We ran rev-vdW-DF2 on rhombohedral TaSi4C2Ge3 (R3m, no. 160) and found that its volume is 16.1 Å³ per atom.

When trigonal ScCu2AlO4 (P312, no. 149) is calculated with SevenNet-0 (machine-learned potential), the elastic constant C44 is 26.57 GPa, the Poisson's ratio (Hill average) is 0.329, the longitudinal speed of sound in a polycrystal is 6.657 km/s, the transverse speed of sound in a polycrystal is 3.358 km/s and the elastic Debye temperature is 494.8 K.

We ran PBE+D3(BJ) on rhombohedral BaCdF2Cl2 (R-3m, no. 166) (fixed BaHgF2Cl2 cell) and found that its computed band gap is 2.94 eV.

We ran vdW-DF-C09 on Hf2ZrSnO8 (P1) and found that its mean electron mass is 1.38 electron masses.

When tetragonal TiAuCu2 (P4/mmm, no. 123) (-1% (001) biaxial strain) is calculated with DFT (PBEsol), the computed band gap is 0.00 eV.

We ran PET-OMat-S (machine-learned potential) on trigonal SbAlNP (P3m1, no. 156) and found that its lowest optical phonon at the zone centre (negative if imaginary) is 110.1 cm⁻¹.

When orthorhombic WPtSe4 (Pmn2_1, no. 31) is calculated with LAK (remark: doubtful: it includes the strain energy of another functional's geometry), the energy of formation is -0.18 eV per atom.

We ran PET-MAD-S 1.6 (machine-learned potential) on monoclinic GeSiO4 (C2, no. 5) (+1.5% [100] uniaxial strain) and found that its volume is 15.5 Å³ per atom.

We ran DFT (PBE) on CsCl-type LiAu (Pm-3m, no. 221) (+3% (111) biaxial strain) and found that its density of states within about 0.2 eV of the Fermi level is 0.231 states/eV per atom and its mean Fermi velocity is 11.16 10⁵ m/s.

We ran PBE0@PBE on monoclinic Li6SiMoO8 (Pm, no. 6) and found that its computed band gap is 5.39 eV.

We ran SevenNet-0 (machine-learned potential) on orthorhombic CoSi2 (Cmce, no. 64) and found that its volume is 12.7 Å³ per atom. When CoSi2 (Fm-3m) is measured, the volume is 12.87 Å³/atom (diffraction).

We ran DFT (PBEsol) on orthorhombic Li2CoCl4 (Cmmm, no. 65) (-1.5% (001) biaxial strain) and found that its largest spin moment on one atom is 2.443 μB. When unstrained Li2CoCl4 (Cmmm) is measured, the ordered moment is 2.1 μB (for Co, 1.5 K, zero-field neutron powder diffraction).